Q: What does PBEsol give for Li₃AgCl₄ (I-42m) (remark: without LO-TO splitting)?
A: The highest optical phonon frequency at Γ is 374 1/cm.

Q: What does PET-MAD-S 1.6 (machine-learned potential) give for RbNa₂H₃ (Immm) (+1.5% strain along [001], no Poisson relaxation)?
A: The lowest zone-centre optic mode frequency (negative when imaginary) is 79.23 1/cm.

Q: What does HSEsol give for SbSeH (P-1)?
A: The density of states within about 0.2 eV of the Fermi energy is 0.237 states/eV per atom.

Q: What does MACE-MPA-0 (machine-learned potential) give for InGa₂N₂As (Imm2) ((001) biaxial strain, ε = -1.5%) (remark: doubtful: it relaxed to a cell whose proportions differ from the given one's by over 8%; without LO-TO splitting)?
A: The highest optical phonon frequency at Γ is 457 1/cm.

Task: estimate the PBEsol result for NaAgIn2Se3Te (P1).
Answer: E_form -0.5 eV atom⁻¹

Task: estimate the PBEsol result for Nb₂Mo (Cmcm).
Answer: average volume per atom 17 A^3/atom

Q: What does r2SCAN give for Ir₃Zn (Pmmm)?
A: The density of states within about 0.2 eV of the Fermi energy is 0.800 states/eV per atom, the average band velocity magnitude at EF is 3.908 10⁵ m/s, the Drude ħω_p (rms average over x, y and z) is 5.693 eV and the direction-averaged resistivity scaling figure of merit (ρ0λ) is 7.858 10⁻¹⁶ Ω m².

Task: estimate the r2SCAN result for VGa2F4 (I4/mmm).
Answer: magnetic moment 0.3 μ_B/atom

Q: What does HSEsol give for Ta₂NbTiN₄ (Pmm2) (constrained to the Ta₂NbVN₄ lattice)?
A: The calculated band gap is 0.0 eV.

Task: estimate the LDA result for HfSn₃S₃Se₅ (P3m1).
Answer: E_form -0.7 eV atom⁻¹

Task: estimate the PET-MAD-S 1.6 (machine-learned potential) result for LaYTl₂TeS₃ (Pm).
Answer: transverse wave speed cT in a polycrystalline solid 1.708 km s⁻¹ and Debye temperature ΘD from the average sound velocity 181.2 K

Q: What does r2SCAN give for ScAlPAs (R3m) ((11-20) biaxial strain, ε = -0.5%)?
A: The c is 40.54 angstrom, the volumetric mass density is 3.039 g/cc, the mean nearest-neighbour distance is 2.465 angstrom, the shortest bond length from P to its first coordination sphere is 2.368 angstrom, the maximum distance from P to its first-shell neighbors is 2.566 angstrom and the strain component in the direction normal to (11-20) is 0.478 %.

Q: What does PBEsol+U give for Cd3ZnSTe3 (Amm2)?
A: The average volume per atom is 30 A^3/atom.

Q: What does HSE06 give for rhombohedral perovskite LaAlO₃ (-0.8% uniaxial strain parallel to [0001])?
A: The calculated min. direct gap is 5.375 eV.
When unstrained LaAlO3 (R-3c) is measured, the band gap is 5.6 eV (single crystal, optical measurement).

Task: estimate the r2SCAN result for Ga2S2Te (Cc) (-3% uniaxial strain along [100]).
Answer: average volume per atom 26 A^3/atom

Task: estimate the PBEsol result for Y₂LuAlO₆ (R-3) ((10-10) biaxial strain, ε = +2%).
Answer: static dielectric constant 18

Task: estimate the PBEsol result for Sr₃CdS₄ (Pm-3m).
Answer: polycrystalline P-wave velocity 4.899 km s⁻¹, transverse wave speed cT in a polycrystalline solid 2.800 km s⁻¹ and Debye temperature ΘD from the average sound velocity 316.6 K

Q: What does SevenNet-l3i5 (machine-learned potential) give for Cs₃KAuI₂Cl (Pm)?
A: The lowest zone-centre optic mode frequency (negative when imaginary) is 16.36 1/cm.

Q: What does PET-OMat-S (machine-learned potential) give for WNi6Zn (P4/mmm) (-1% biaxial strain in the (001) plane) (remark: without LO-TO splitting)?
A: The highest optical phonon frequency at Γ is 278 1/cm.

Q: What does PBEsol give for LaV2CoIr (Cmcm)?
A: The E_form is -0.3 eV atom⁻¹.

Q: What does PET-MAD-S 1.6 (machine-learned potential) give for Ba2PbS3 (P-3m1)?
A: The GH is 26.58 GPa, the isotropic Young's modulus in the Voigt–Reuss–Hill (VRH) scheme is 66.74 GPa, the elastic constant C11 is 79.66 GPa, the elastic constant C12 is 24.46 GPa, the elastic constant C13 is 33.53 GPa and the elastic constant C33 is 66.68 GPa.

Task: estimate the PBEsol result for PdNiCuSn (I-4m2).
Answer: direction-averaged resistivity scaling figure of merit (ρ0λ) 9.437 10⁻¹⁶ Ω m², in-plane ρ0 × λ (⊥ c) 11.64 10⁻¹⁶ Ω m², ρ0λ along c 6.843 10⁻¹⁶ Ω m², Poisson's ratio (Voigt–Reuss–Hill average) 0.369, polycrystalline P-wave velocity 4.766 km s⁻¹ and transverse wave speed cT in a polycrystalline solid 2.172 km s⁻¹

Task: estimate the r2SCAN result for Bi2WO6 (Aea2) (at 4 GPa).
Answer: lowest zone-centre optic mode frequency (negative when imaginary) -86.43 1/cm, average ε∞ 5.909 and directionally averaged long-wavelength refractive index 2.431

Task: estimate the MACE-MPA-0 (machine-learned potential) result for Ge3C5 (P1).
Answer: E_form 0.8 eV atom⁻¹